When SbNbP₂Cl₂ (P6̄m2, No. 187) (constrained to the SbVP₂Cl₂ lattice) is calculated with PBE+D3(BJ), the computed band gap Eg is 0.00 eV.

When Pb₄SeSTe₂ (P4/mmm, No. 123) is calculated with PBEsol, the V/N is 30.5 Å3/atom.

When InAgAsCl (P3m1, No. 156) (-1% isotropic strain within the (0001) plane) is calculated with PET-MAD-S 1.6 (machine-learned potential), the ΔE vs. the undeformed cell is 1.352 meV/atom and the ⟨σ∥⟩ (tension positive) is -0.779 GPa.

When monoclinic zirconium(IV) oxide (P2₁/c, No. 14) (+0.8% isotropic strain within the (100) plane) is calculated with PET-MAD-S 1.6 (machine-learned potential), the V/N is 11.9 Å3/atom. Experimentally, unstrained ZrO2 (P21/c) has a volume of 11.74 Å³/atom (diffraction).